Simulation summary

DFT-r2SCAN gives ScAg2 in I4/mmm (on the lattice of ScCu2) a density of states within about 0.2 eV of the Fermi energy of 0.293 states/eV per atom and a ⟨vF⟩ of 6.107 10⁵ m/s.

DFT (LDA) gives cubic Laves phase lanthanum dialuminide a density of states within about 0.2 eV of the Fermi energy of 0.636 states/eV per atom.

DFT-PBEsol predicts that LaAg intermetallic in Pm-3m, No. 221 (on the lattice of ScAg) has a calculated band-gap energy of 0.00 eV.

DFT (LDA) predicts that LuBSe3 in R-3c, No. 167 has a calculated minimum direct band gap of 1.805 eV.

Measurements on HfSiO4 (amorphous) find a band gap of 6.0 eV. DFT-HSE06 predicts that HfSiO4 in I41/amd has a calculated band-gap energy of 7.28 eV.

As measured, SnSb (phase not stated) has a band gap of 0 eV (a metal, no gap). MS2 predicts that NaCl-type tin antimonide has a calculated band-gap energy of 0.00 eV.

HSE06@PBE gives Al2PAs in P-4m2 (+2% biaxial strain in the (001) plane) a calculated minimum direct band gap of 1.942 eV.

DFT-PBE predicts that AgAl intermetallic in P3m1, No. 156 (on the lattice of AgIn) (remark: doubtful) has a density of states within about 0.2 eV of the Fermi energy of 0.376 states/eV per atom and a ⟨vF⟩ of 8.852 10⁵ m/s.

Experimentally, unstrained SnO2 (P42/mnm) has a band gap of 3.6 eV (bulk). PBE+D3 gives rutile tin(IV) oxide in P4_2/mnm, No. 136 (+4.5% biaxial strain in the (001) plane, other dimensions held) a calculated band-gap energy of 0.15 eV.

PET-OMAD-S+D3(BJ) (machine-learned potential) predicts that AlBNAs in R3m, No. 160 (-1% uniaxial strain along [0001]) has a V/N of 12.0 Å^3/atom.

Experimentally, PbSe (Fm-3m) has a smallest direct gap of 0.29 eV (rocksalt, 300 K). GW (G0W0@PBEsol) gives rock-salt lead monoselenide a calculated minimum direct band gap of 0.591 eV.

DFT (LDA) gives beta-trilithium antimonide (+1.6% biaxial strain in the (001) plane, other dimensions held) a CBM effective mass of 0.38 m_0.

SCAN gives SrPb intermetallic in P4/mmm, No. 123 a calculated band-gap energy of 0.00 eV.

DFT-PBEsol gives Zn4S3O in P-43m, No. 215 a transverse elastic wave velocity in the polycrystal of 2.778 km/s and a Debye temperature derived from elastic moduli of 359.4 K.

DFT-PBEsol gives tantalum vanadium germanide (TaVGe) in P3m1, No. 156 a compression modulus of 167 GPa.

DFT-PBE gives AuCu3-type YIn3 in Pm-3m, No. 221 (on the lattice of YSn3) (remark: doubtful) a density of states within about 0.2 eV of the Fermi energy of 0.457 states/eV per atom.

revTPSS gives ordered Sc0.5Al0.5N in P3m1, No. 156 a calculated band-gap energy of 3.02 eV.

DFT-PBE predicts that TiWTaAl intermetallic in F-43m, No. 216 has a lowest zone-center optical phonon frequency (negative if imaginary) of 131.0 1/cm.

PET-OMAD-S (machine-learned potential) predicts that CaSn intermetallic in Cmcm, No. 63 (remark: without LO-TO splitting) has a highest phonon wavenumber at q = 0 (without LO–TO splitting) of 181 1/cm.

DFT-PBEsol predicts that TiAgAl2 intermetallic in P-6m2, No. 187 (remark: doubtful) has a λep of 0.340.

PET-OMAD-S (machine-learned potential) predicts that magnesium cadmium beryllium sulfide (MgCdBeS3) in P3m1, No. 156 has a V/N of 20.3 Å^3/atom.

r2SCANh predicts that ordered Hg0.5Zn0.5Te in P3m1, No. 156 has a calculated band-gap energy of 0.97 eV.

As measured, TlBiSe2 (R-3m) has a = 4.25 Å (X-ray diffraction). DFT-PBEsol predicts that thallium bismuth diselenide in R-3m, No. 166 has a lattice parameter along the a axis of 4.240 Å, a length of lattice vector c of 22.17 Å, a crystallographic density Dx of 8.246 g/cm^3 and a nearest-neighbor distance averaged over all atoms of 3.010 Å.

DFT-PBEsol predicts that SrSb in P-62m (remark: doubtful: the k-mesh, or the interpolation on it, may be too coarse) has a nearest-neighbor distance averaged over all atoms of 3.209 Å, a lattice parameter along the a axis of 8.836 Å, a length of lattice vector c of 6.386 Å and an average distance from the Sb site to its first coordination shell of 3.068 Å.

Experiment gives YGa2 (P6/mmm) a band gap of 0 eV (C32, a metal, no gap). SCAN predicts that YGa2 intermetallic in P6/mmm, No. 191 has a calculated band-gap energy of 0.00 eV.

PET-OMat-S+D3(BJ) (machine-learned potential) predicts that dipotassium telluride in Fm-3m, No. 225 (+2% uniaxial strain along [001]) has an E_strained − E_unstrained of 1.106 meV per atom and a uniaxial tensile stress (negative in compression) of 0.399 GPa.

DFT-PBEsol gives TiMo2 intermetallic in I4/mmm, No. 139 a lowest zone-center optical phonon frequency (negative if imaginary) of 222.9 1/cm, a basal-plane resistivity due to electron-phonon scattering at 300 K of 6.822 μΩ cm, a c-axis electron-phonon resistivity at 300 K of 15.73 μΩ cm, a λep of 0.317 and an electron mean free path at 300 K of 9.695 nm.

PET-OMat-S (machine-learned potential) predicts that ordered Ga0.5In0.5P in P3m1, No. 156 has a V/N of 23.6 Å^3/atom.

When SrS (Fm-3m) is measured, the volume is 27.27 Å³/atom (diffraction). DFT-PBE gives B1 strontium monosulfide a V/N of 27.8 Å^3/atom.

DFT-PBEsol predicts that Ti2TaRu3 in P4/mmm (remark: without LO-TO splitting) has a highest phonon wavenumber at q = 0 (without LO–TO splitting) of 313 1/cm.

Measurements on TiFe (Pm-3m) find a volume of 13.18 Å³/atom (diffraction). DFT-r2SCAN gives TiFe in Pm-3m a V/N of 12.8 Å^3/atom.

GFN1-xTB (tight binding) gives B2NAs in P-4m2 (-3% uniaxial strain along [110]) a calculated band-gap energy of 1.78 eV.